DFT results

hexagonal Pt<sub>9</sub>Re (P-6m2), at 12 GPa / DFT-LDA / lattice parameter a: 2.698 Å / lattice parameter c: 22.50 Å / crystal density: 22.73 g/cm^3 / mean nearest-neighbour (NN) spacing: 2.678 Å / minimum first-shell coordination distance d<sub>min</sub> of Pt: 2.629 Å / first-shell Pt bond distance (max.): 2.771 Å
chalcopyrite As<sub>2</sub>GeZn, +0.5% [001] uniaxial strain / DFT (PBE) / lattice parameter a: 5.747 Å / lattice parameter c: 11.42 Å / crystal density: 5.069 g/cm^3 / mean nearest-neighbour (NN) spacing: 2.483 Å / minimum first-shell coordination distance d<sub>min</sub> of As: 2.483 Å / first-shell As bond distance (max.): 2.483 Å [experiment: unstrained As2GeZn (I-42d): a = 5.671, c = 11.153 Å (experimental value quoted from earlier work); unstrained As2GeZn (chalcopyrite, I-42d): density 5.32 g/cm³]
monoclinic Fe<sub>4</sub>P<sub>6</sub>Pr (C2/c) / DFT (PBE) / lattice parameter a: 8.578 Å / b-axis length: 7.456 Å / lattice parameter c: 10.00 Å / lattice angle β of the conventional cell: 104.9 deg
Mo3WSi8 (Immm) / DFT (PBE) / lattice parameter a: 4.555 Å / b-axis length: 7.871 Å / lattice parameter c: 9.109 Å / crystal density: 7.083 g/cm^3 / mean nearest-neighbour (NN) spacing: 2.604 Å
β-Si3N4 (P63/m) / DFT (PBE) / lattice parameter a: 7.661 Å / lattice parameter c: 2.925 Å / crystal density: 3.134 g/cm^3 / mean nearest-neighbour (NN) spacing: 1.744 Å / shortest Si nearest-neighbor distance: 1.742 Å [experiment: a = 7.595, c = 2.902 Å (β, X-ray diffraction), density 3.187 g/cm³ (β, X-ray density)]
tetragonal CsO<sub>2</sub> (I4/mmm) / DFT (PBEsol) / lattice parameter a: 4.323 Å / lattice parameter c: 7.143 Å / crystal density: 4.102 g/cm^3 / mean nearest-neighbour (NN) spacing: 1.860 Å / minimum first-shell coordination distance d<sub>min</sub> of Cs: 2.902 Å / first-shell Cs bond distance (max.): 3.129 Å [experiment: a = 6.25 Å (C11, CaC2 type, face-centred tetragonal cell), density 3.77 g/cm³ (tetragonal, 298 K)]
SiGe (P-3m1), -4.5% uniaxial strain along [0001] / DFT (PBEsol) / lattice parameter a: 3.956 Å / lattice parameter c: 12.28 Å / crystal density: 4.019 g/cm^3 / mean nearest-neighbour (NN) spacing: 2.355 Å / minimum first-shell coordination distance d<sub>min</sub> of Ge: 2.370 Å / first-shell Ge bond distance (max.): 2.400 Å
trigonal AgGa<sub>2</sub>LiO<sub>4</sub> (P3m1), +1.2% [0001] uniaxial strain / DFT (PBEsol) / lattice parameter a: 3.117 Å / lattice parameter c: 22.93 Å / crystal density: 5.478 g/cm^3 / mean nearest-neighbour (NN) spacing: 1.888 Å / minimum first-shell coordination distance d<sub>min</sub> of Li: 1.905 Å / first-shell Li bond distance (max.): 2.089 Å